TiPtSe<sub>2</sub>Te<sub>2</sub> [P-3m1, trigonal] by HSE06 hybrid DFT → maximum atom-resolved spin moment 0.194 μB
VHf<sub>2</sub>NbO<sub>8</sub> [I-4, tetragonal] by PBE0+D3(BJ)-ATM → maximum atom-resolved spin moment 1.520 μB
tetragonal zirconium(IV) oxide, Nb substituting for Zr (NbZr), sublattice concentration 1/8 by DFT (PBE) (remark: doubtful) → maximum atom-resolved spin moment 0.726 μB
Sr₂LaRuO₆ [R3̄] by optB88-vdW → maximum atom-resolved spin moment 1.896 μB
Mn<sub>2</sub>GaAl [Pmmm, orthorhombic], (110) surface plane, 13.0 Å thick by r2SCAN meta-GGA → maximum atom-resolved spin moment 3.575 μB
TiNbO4 [P21/c], (001) surface, 5.1 Å film by DFT (PBE) (remark: doubtful) → maximum atom-resolved spin moment 0.348 μB
chromium silicon tritelluride (CrSiTe<sub>3</sub>), two-dimensional crystal by r2SCAN meta-GGA → maximum atom-resolved spin moment 3.329 μB
CrVO<sub>3</sub> [R32, rhombohedral] by PW91 → maximum atom-resolved spin moment 2.500 μB
O3-potassium chromium disulfide, (11-20) surface plane, 7.2 Å thick by DFT (PBEsol) → maximum atom-resolved spin moment 2.802 μB
silicon(IV) oxide (SiO<sub>2</sub>) [I4<sub>1</sub>/amd, tetragonal], N substituting for O (NO), 25% N doping by DFT (PBE) (remark: doubtful) → maximum atom-resolved spin moment 0.292 μB
MnCoF<sub>4</sub> [Cmm2, orthorhombic] by LAK → maximum atom-resolved spin moment 4.617 μB
La<sub>2</sub>FeAlO<sub>6</sub> [R-3, rhombohedral], neutral vacant Al site (VAl), 40-atom simulation cell by DFT (PBEsol) → maximum atom-resolved spin moment 3.585 μB
BaFe2HfO6 [R3] by DFT (PBE) → maximum atom-resolved spin moment 3.737 μB
ThCr2Si2-type CeNi<sub>2</sub>As<sub>2</sub> by DFT (PBEsol) → maximum atom-resolved spin moment 0.193 μB
chromium thiobromide (CrSBr) [Pmmn, orthorhombic] by DFT (PBE) → maximum atom-resolved spin moment 2.801 μB [lab value: ordered moment 3.09 μB (orthorhombic FeOCl-type, for Cr, 1.8 K, neutron powder diffraction)]
tetragonal strontium nickel molybdate by r2SCAN meta-GGA → maximum atom-resolved spin moment 1.693 μB [lab value: ordered moment 1.88 μB (for Ni, at 20 K, by neutron diffraction, on a powder)]